In the lab, MoB2 (P6/mmm) at ambient pressure shows a volume of 8.36 Å³/atom (diffraction). alpha-MoB₂ (#191) (P = 16 GPa) was studied in DFT (PBE), where its atomic volume equals 8.4 A^3/atom.
Within DFT (PBE), cubic Ta (#229) (-0.5% biaxial strain parallel to (001)) is found to have an in-plane ρλ product of 4.078 10⁻¹⁶ Ω m² and a ρ × λ parallel to the c axis of 4.199 10⁻¹⁶ Ω m².